Computed values

| Formula | Symmetry | System | Functional | Remark | Result | measured |
|---|---|---|---|---|---|---|
| In₂Al₂NP₃ | Amm2, orthorhombic | -4.5% (001) biaxial strain | DFT-r2SCAN | - | lattice parameter a 3.716 Å; cell parameter along the b axis 7.292 Å; c lattice constant 11.33 Å; mass per unit volume 4.225 g/cm3; mean distance to the closest neighbouring atom 2.192 Å; minimum first-shell distance around Al 1.931 Å | - |
| Nb₄Mo₃Pt | Pmmm, orthorhombic | +3% (001) biaxial strain | DFT-r2SCAN | - | lattice parameter a 3.358 Å; cell parameter along the b axis 4.691 Å; c lattice constant 8.722 Å; mass per unit volume 10.33 g/cm3; mean distance to the closest neighbouring atom 2.734 Å; minimum first-shell distance around Pt 2.788 Å | - |
| NiMoO₃ | R-3, rhombohedral | +2% (0001) biaxial strain | DFT-r2SCAN | - | lattice parameter a 4.962 Å; c lattice constant 14.60 Å; mass per unit volume 6.486 g/cm3; mean distance to the closest neighbouring atom 1.974 Å; minimum first-shell distance around Ni 1.968 Å; maximum distance from Ni to its first-shell neighbors 2.132 Å | - |
| α-YC₂ | - | +2% (001) biaxial strain | DFT-r2SCAN | - | lattice parameter a 3.750 Å; c lattice constant 6.171 Å; mass per unit volume 4.322 g/cm3; mean distance to the closest neighbouring atom 1.674 Å; minimum first-shell distance around C 1.292 Å; maximum distance from C to its first-shell neighbors 1.292 Å | unstrained YC2 (CaC2 type, I4/mmm): density = 4.528 g/cm³; unstrained YC2 (I4/mmm): a = 3.661, c = 6.173 Å |
| LiCd2GaTe4 | I-42m | at 3 GPa | DFT-r2SCAN | - | lattice parameter a 6.307 Å; c lattice constant 12.20 Å; mass per unit volume 5.557 g/cm3; mean distance to the closest neighbouring atom 2.649 Å; minimum first-shell distance around Te 2.594 Å; maximum distance from Te to its first-shell neighbors 2.775 Å | - |
| TiAl₂ | P2/m, monoclinic | - | DFT-r2SCAN | - | lattice parameter a 4.901 Å; cell parameter along the b axis 2.852 Å; c lattice constant 6.889 Å; mass per unit volume 3.514 g/cm3; mean distance to the closest neighbouring atom 2.733 Å; conventional-cell β 92.16 degrees | TiAl2 (I41/amd): density = 3.512 g/cm³ (X-ray density) |
| AlB2N3 | Imm2 | - | DFT-r2SCAN | - | lattice parameter a 2.724 Å; cell parameter along the b axis 8.176 Å; c lattice constant 3.914 Å; mass per unit volume 3.452 g/cm3; mean distance to the closest neighbouring atom 1.615 Å; minimum first-shell distance around Al 1.818 Å | - |
| R-Nb₂O₅ | - | - | DFT-r2SCAN | - | lattice parameter a 12.89 Å; cell parameter along the b axis 3.824 Å; c lattice constant 3.982 Å; mass per unit volume 4.496 g/cm3; mean distance to the closest neighbouring atom 1.855 Å; conventional-cell β 90.71 degrees | Nb2O5 (phase not stated): density = 4.7 g/cm³ |
| MgPb₂Sn₂Se₅ | Imm2, orthorhombic | - | DFT-r2SCAN | - | lattice parameter a 4.195 Å; cell parameter along the b axis 6.042 Å; c lattice constant 21.31 Å; mass per unit volume 6.584 g/cm3; mean distance to the closest neighbouring atom 2.909 Å | - |
| Ti₂TaW₅ | C2/m, monoclinic | +4.5% (001) biaxial strain | DFT-r2SCAN | - | lattice parameter a 5.775 Å; cell parameter along the b axis 9.392 Å; c lattice constant 5.345 Å; mass per unit volume 14.73 g/cm3; mean distance to the closest neighbouring atom 2.670 Å; minimum first-shell distance around Ta 2.673 Å | - |
| BaZnO₂ | P3₁21, trigonal | - | DFT-HSE06 | - | lattice parameter a 5.887 Å; c lattice constant 6.727 Å; mass per unit volume 5.791 g/cm3; mean distance to the closest neighbouring atom 2.110 Å | a = 5.927, c = 6.707 Å (diffraction) |
| Ag₂Al₂SSe₃ | C2, monoclinic | uniaxial [100] strain of +1.2% | DFT-r2SCAN | - | lattice parameter a 12.37 Å; cell parameter along the b axis 5.948 Å; c lattice constant 5.865 Å; mass per unit volume 4.709 g/cm3; mean distance to the closest neighbouring atom 2.388 Å; minimum first-shell distance around S 2.275 Å | - |
| Au₂Ga₂Te₃Se | C2, monoclinic | -1.2% (001) biaxial strain | DFT-r2SCAN | - | lattice parameter a 13.29 Å; cell parameter along the b axis 6.119 Å; c lattice constant 6.237 Å; mass per unit volume 7.291 g/cm3; mean distance to the closest neighbouring atom 2.570 Å; minimum first-shell distance around Te 2.629 Å | - |
| Mg₃ZnO₄ | P-6m2, hexagonal | at 1.5 GPa | DFT-r2SCAN | - | lattice parameter a 3.465 Å; c lattice constant 8.413 Å; mass per unit volume 3.841 g/cm3; mean distance to the closest neighbouring atom 2.000 Å; minimum first-shell distance around Mg 2.000 Å; maximum distance from Mg to its first-shell neighbors 2.106 Å | - |
| TlInCl3 | R3 | +1.5% biaxial strain in the (0001) plane | DFT-PBEsol | - | lattice parameter a 7.664 Å; c lattice constant 18.31 Å; mass per unit volume 4.551 g/cm3; mean distance to the closest neighbouring atom 2.711 Å; minimum first-shell distance around Cl 2.518 Å; maximum distance from Cl to its first-shell neighbors 2.558 Å | - |
| Sr2InSi | Amm2 | - | DFT-r2SCAN | - | lattice parameter a 4.433 Å; cell parameter along the b axis 4.812 Å; c lattice constant 12.03 Å; mass per unit volume 4.119 g/cm3; mean distance to the closest neighbouring atom 3.071 Å | - |
| CdGaSbSe | R3m, rhombohedral | -1% (0001) biaxial strain | DFT-HSE06 | - | lattice parameter a 4.291 Å; c lattice constant 21.47 Å; mass per unit volume 5.569 g/cm3; mean distance to the closest neighbouring atom 2.560 Å; minimum first-shell distance around Sb 2.628 Å; maximum distance from Sb to its first-shell neighbors 2.793 Å | - |
| Fe₃CoNi₂ | P4/mmm, tetragonal | - | DFT-PBEsol | - | lattice parameter a 2.477 Å; c lattice constant 10.55 Å; mass per unit volume 8.824 g/cm3; mean distance to the closest neighbouring atom 2.477 Å | - |
| LaAu4Ag2 | I4/mmm | - | DFT-r2SCAN | - | lattice parameter a 7.236 Å; c lattice constant 5.406 Å; mass per unit volume 13.40 g/cm3; mean distance to the closest neighbouring atom 2.835 Å | - |
| B₃N₂As | P3m1, trigonal | at 8 GPa | DFT-r2SCAN | - | lattice parameter a 2.814 Å; c lattice constant 7.036 Å; mass per unit volume 4.659 g/cm3; mean distance to the closest neighbouring atom 1.621 Å; minimum first-shell distance around As 1.877 Å; maximum distance from As to its first-shell neighbors 2.044 Å | - |
| GaB₃As₃Sb | P3m1, trigonal | - | DFT-r2SCAN | - | lattice parameter a 3.601 Å; c lattice constant 12.06 Å; mass per unit volume 5.501 g/cm3; mean distance to the closest neighbouring atom 2.155 Å | - |
| SnSi₃ | P3m1, trigonal | +0.75% (0001) biaxial strain | DFT-r2SCAN | - | lattice parameter a 4.056 Å; c lattice constant 6.672 Å; mass per unit volume 3.546 g/cm3; mean distance to the closest neighbouring atom 2.429 Å; minimum first-shell distance around Sn 2.538 Å; maximum distance from Sn to its first-shell neighbors 2.609 Å | - |
| Sr₆GeO₈ | Fm-3m, cubic | - | DFT-r2SCAN | - | lattice parameter a 10.04 Å; mass per unit volume 4.771 g/cm3; mean distance to the closest neighbouring atom 2.272 Å | - |
| CaYRh2 | P4/mmm | - | DFT-r2SCAN | - | lattice parameter a 3.399 Å; c lattice constant 6.872 Å; mass per unit volume 7.004 g/cm3; mean distance to the closest neighbouring atom 2.924 Å | - |
| HfScAu₈Zn₂ | P-1, triclinic | at 4.5 GPa | DFT-r2SCAN | - | lattice parameter a 4.965 Å; cell parameter along the b axis 6.910 Å; c lattice constant 7.052 Å; mass per unit volume 15.78 g/cm3; mean distance to the closest neighbouring atom 2.745 Å; minimum first-shell distance around Zn 2.670 Å | - |
| ZrMoS₄ | Pm, monoclinic | - | r2SCAN+D3(BJ) | - | lattice parameter a 5.906 Å; cell parameter along the b axis 3.337 Å; c lattice constant 6.314 Å; mass per unit volume 4.418 g/cm3; mean distance to the closest neighbouring atom 2.448 Å; average nearest-neighbor distance around Zr (CN = 6) 2.550 Å | - |
| W₅Mo₃ | P-4m2, tetragonal | - | DFT-r2SCAN | - | lattice parameter a 5.052 Å; c lattice constant 5.028 Å; mass per unit volume 15.62 g/cm3; mean distance to the closest neighbouring atom 2.594 Å | - |
| VNi₅ | C2/m, monoclinic | - | DFT-r2SCAN | - | lattice parameter a 7.887 Å; cell parameter along the b axis 3.456 Å; c lattice constant 4.979 Å; mass per unit volume 8.912 g/cm3; mean distance to the closest neighbouring atom 2.447 Å; conventional-cell β 109.0 degrees | - |
| MgPt₂Ni | Cmmm, orthorhombic | - | DFT-r2SCAN | - | lattice parameter a 5.588 Å; cell parameter along the b axis 7.159 Å; c lattice constant 2.821 Å; mass per unit volume 13.92 g/cm3; mean distance to the closest neighbouring atom 2.673 Å; minimum first-shell distance around Mg 2.673 Å | - |
| cinnabar (HgS) | P3₂21, trigonal | +1% (0001) biaxial strain | r2SCAN+D3(BJ) | doubtful: two programs disagree under rev-vdW-DF2 | lattice parameter a 4.226 Å | unstrained HgS (cinnabar, P3121): a = 4.16, c = 9.54 Å |
| LaRh₂GaGe | I4mm, tetragonal | - | DFT-r2SCAN | - | lattice parameter a 4.244 Å; c lattice constant 10.43 Å; mass per unit volume 8.615 g/cm3; mean distance to the closest neighbouring atom 2.622 Å | - |
| Sr₂Ir₂AlSi | P4mm, tetragonal | - | DFT-r2SCAN | - | lattice parameter a 4.256 Å; c lattice constant 7.877 Å; mass per unit volume 7.155 g/cm3; mean distance to the closest neighbouring atom 2.691 Å; minimum first-shell distance around Ir 2.397 Å; maximum distance from Ir to its first-shell neighbors 2.485 Å | - |